r²SCAN+rVV10 run on ordered Hg0.375Zn0.625SnP2 [C2, No. 5] finished: calculated smallest valence-to-conduction band separation at the same k-point = 0.81 eV
r2SCAN run on (101)-oriented Co1 Ni3 Te8 surface [Pmma, No. 51], non-spin-polarized finished: specific surface energy = 0.41 J/m^2
r2SCAN run on In4 Ni7 Sn3 [P6/m, No. 175] finished: cell volume per atom = 17.0 Å³ per atom
vdW-DF3-opt2 run on H3 Li2 N1 Te1 [P3m1, No. 156] finished: magnetic moment = 0.00 Bohr magnetons per atom
HSE06 run on Ba2La3Ti3NbO15 [P3c1] finished: calculated smallest valence-to-conduction band separation at the same k-point = 4.51 eV, D_calc = 6.13 g/cm^3, decomposition energy (negative if stable) = 18 meV/atom
r²SCAN+rVV10 run on N4 Na2 Sr1 Th2 [R-3m, No. 166] finished: E_form = -1.21 eV per atom
r2SCAN run on Co3 Ir1 Mn2 Si2 [P-4m2, No. 115] finished: D_calc = 9.55 g/cm^3, decomposition energy (negative if stable) = 8 meV/atom, atomisation energy per atom = 5.16 eV per atom, density of states at the Fermi energy = 0.25 per eV per atom
r2SCAN run on I1 O3 Th1 Y1 [P4/nmm, No. 129] finished: bulk modulus K = 44 GPa
r²SCAN+rVV10 run on (102)-oriented Cu3 Sb1 Te4 surface [I-42m, No. 121] finished: E_vac − EF = 5.08 eV
r²SCAN+U run on perovskite YVO3 [Pnma, No. 62] finished: cell volume per atom = 11.3 Å³ per atom; vs measured: volume 11.14 Å³/atom (diffraction)
r2SCAN run on (100)-oriented Ge1 Ni2 Zn3 surface [Fd-3m, No. 227], slab: large finished: ΔE_H* (r2SCAN) = -0.54 eV, r2SCAN-calculated adsorption energy E_ads for CO = -1.46 eV, r2SCAN adsorption energy of H relative to that of CO = 0.92 eV
r2SCAN run on C1 Mo1 [I4/m, No. 87], non-spin-polarized finished: cell volume per atom = 12.9 Å³ per atom